Simulation summary

We ran revPBE on Cr3Si-type triniobium aluminide and found that its volume is 17.8 Å³ per atom.

Measurements on Bi12GeO20 (I23) find a bulk modulus of 63.3 GPa. When sillenite Bi$_{12}$GeO$_{20}$ is calculated with optB88-vdW, the bulk modulus is 60 GPa.

When Cu3SbSe3 (Pnma) is measured, the optical gap is 0.95 eV (roughly, from a Tauc plot for an indirect gap, at room temperature, by optical absorption, on a powder). When bytízite (Cu$_{3}$SbSe$_{3}$) (single point on the r2SCAN geometry) is calculated with LC-ωPBE, the calculated band gap is 5.51 eV.

As measured, Y3Fe5O12 (Ia-3d) has a formation enthalpy of -4980 kJ/mol (cubic garnet, powder, 298 K, oxide melt drop solution calorimetry). We ran MS2 on yttrium iron garnet (YIG) and found that its energy of formation is -2.29 eV per atom.